Simulation summary

We ran r2SCAN+D3(BJ) on Hf2S6Sn (#164) and found that its unit cell dimension a is 3.632 angstrom and its c is 17.68 angstrom.

We ran PBE on substitutional Mn in Cu (1 out of 27) and found that its unit cell dimension a is 3.642 angstrom, its average nearest-neighbor distance at the 12-coordinate dopant site is 2.585 angstrom and its ΔV/V (per-atom volumes) is 0.827 %.

When CSi4 (#12) is calculated with PBE, the unit cell dimension a is 7.002 angstrom, the lattice parameter b is 2.565 angstrom, the c is 16.17 angstrom and the β (conventional cell) is 101.5 °.

We ran PBEsol on B2Mn (#191) and found that its unit cell dimension a is 2.987 angstrom and its c is 2.880 angstrom. When it is measured, a = 3.008 Å (C32).

When FeCoO4 (P2/m) is calculated with PBE+D3(BJ), the unit cell dimension a is 4.795 angstrom, the lattice parameter b is 2.819 angstrom, the c is 4.872 angstrom, the ρ is 4.777 g cm⁻³, the average nearest-neighbor distance ⟨d_NN⟩ is 1.882 angstrom and the β (conventional cell) is 109.3 °.

We ran PBEsol on Cd4SeS3 (P-43m) and found that its unit cell dimension a is 5.880 angstrom.

We ran PBE+D3(BJ) on a Ge-on-Al substitution (site 3 of 4) in Al4S2SeTe (#156) (1 out of 16) and found that its unit cell dimension a is 3.713 angstrom, its c is 16.08 angstrom, its average nearest-neighbor distance at the 4-coordinate dopant site is 2.600 angstrom and its ΔV/V (per-atom volumes) is -1.189 %.

When an O-on-C substitution (next to 2 Hf and 4 Zr) in ordered Hf0.5Zr0.5C (#123) (25% O substitution) is calculated with r2SCAN, the unit cell dimension a is 3.274 angstrom, the c is 4.671 angstrom, the average nearest-neighbor distance at the 6-coordinate dopant site is 2.353 angstrom and the ΔV/V (per-atom volumes) is -1.909 %.

We ran PBEsol on AlBP2 (#115) and found that its unit cell dimension a is 3.470 angstrom, its c is 5.218 angstrom, its ρ is 2.637 g cm⁻³, its average nearest-neighbor distance ⟨d_NN⟩ is 2.110 angstrom and its average bond length from P to its 4 closest atoms is 2.178 angstrom.

We ran PBE on a Fe-on-Cu substitution in Ba2CuO2Te (#123) (1 out of 4) and found that its unit cell dimension a is 4.178 angstrom, its c is 7.941 angstrom, its average nearest-neighbor distance at the 4-coordinate dopant site is 1.891 angstrom and its ΔV/V (per-atom volumes) is 0.600 %.

We ran PBEsol on N3Sc2Y (#164) and found that its unit cell dimension a is 3.256 angstrom and its c is 15.95 angstrom.

We ran PBEsol on Co3Pd (Imm2) and found that its unit cell dimension a is 2.564 angstrom, its lattice parameter b is 8.196 angstrom, its c is 4.399 angstrom, its ρ is 10.17 g cm⁻³, its average nearest-neighbor distance ⟨d_NN⟩ is 2.482 angstrom and its shortest nearest-neighbor distance is 2.472 angstrom.

We ran PBEsol on a film, in (100) orientation, of Al4Sr (roughly 9 angstroms thick) and found that its unit cell dimension a is 4.413 angstrom, its lattice parameter b is 11.20 angstrom, its average nearest-neighbor distance ⟨d_NN⟩ is 2.788 angstrom and its vertical height h between the lowest and highest atoms is 6.932 angstrom.

We ran r2SCAN on Ge2Hf (#63) and found that its unit cell dimension a is 3.779 angstrom, its lattice parameter b is 15.00 angstrom, its c is 3.749 angstrom, its ρ is 10.12 g cm⁻³, its average nearest-neighbor distance ⟨d_NN⟩ is 2.666 angstrom and its shortest nearest-neighbor distance is 2.583 angstrom. In the lab, it shows a = 3.815, b = 15.004, c = 3.78 Å (diffraction, on the paper's own axes).

When STi (#187) is calculated with r2SCAN, the unit cell dimension a is 3.268 angstrom and the c is 3.215 angstrom. In experiments on it, a = 3.287, c = 3.21 Å (powder).

We ran PBE on Se substituting for S in CdIn2S4 (I41/amd) (1 in 16) and found that its unit cell dimension a is 7.820 angstrom, its c is 11.04 angstrom, its average nearest-neighbor distance at the 4-coordinate dopant site is 2.722 angstrom and its ΔV/V (per-atom volumes) is 0.950 %.

When a Zr-on-Sr substitution in CsCl-type CdSr (3.7% Zr substitution) is calculated with r2SCAN, the unit cell dimension a is 4.013 angstrom, the average nearest-neighbor distance at the 8-coordinate dopant site is 3.120 angstrom and the ΔV/V (per-atom volumes) is -2.056 %.

When a N-on-O substitution (6-fold site) in tetragonal HfO3Sr (1 out of 18) is calculated with PBEsol, the unit cell dimension a is 5.704 angstrom, the c is 8.311 angstrom, the average nearest-neighbor distance at the 2-coordinate dopant site is 2.116 angstrom and the ΔV/V (per-atom volumes) is 0.624 %.

When AlAs3Ga3P (#8) is calculated with PBE, the unit cell dimension a is 13.33 angstrom, the lattice parameter b is 4.022 angstrom, the c is 6.961 angstrom and the β (conventional cell) is 100.1 °.

When a Hf-on-Ti substitution in Ba2O6TiZr (#99) (1 out of 4) is calculated with PBEsol, the unit cell dimension a is 5.792 angstrom, the c is 4.161 angstrom, the average nearest-neighbor distance at the 5-coordinate dopant site is 2.051 angstrom and the ΔV/V (per-atom volumes) is 1.083 %.

When AgAuTe (Cmcm) is calculated with PBEsol, the unit cell dimension a is 4.403 angstrom, the lattice parameter b is 8.592 angstrom, the c is 7.787 angstrom, the ρ is 9.750 g cm⁻³, the average nearest-neighbor distance ⟨d_NN⟩ is 2.693 angstrom and the shortest nearest-neighbor distance is 2.689 angstrom.

When Cu3InO2 (#166) is calculated with PBE, the unit cell dimension a is 5.898 angstrom, the c is 9.808 angstrom, the ρ is 5.690 g cm⁻³, the average nearest-neighbor distance ⟨d_NN⟩ is 1.968 angstrom and the shortest nearest-neighbor distance is 1.855 angstrom.

When a N-on-C substitution (site 1 of 2) in CHfMo (#157) (1 out of 9) is calculated with PBEsol, the unit cell dimension a is 5.368 angstrom, the c is 4.928 angstrom, the average nearest-neighbor distance at the 6-coordinate dopant site is 2.159 angstrom and the ΔV/V (per-atom volumes) is -0.423 %.

When TaSn3Se8 (C2/m) is calculated with r2SCAN+D3(BJ), the unit cell dimension a is 12.35 angstrom, the lattice parameter b is 7.596 angstrom, the c is 6.645 angstrom, the ρ is 6.229 g cm⁻³, the average nearest-neighbor distance ⟨d_NN⟩ is 2.646 angstrom and the β (conventional cell) is 90.53 °.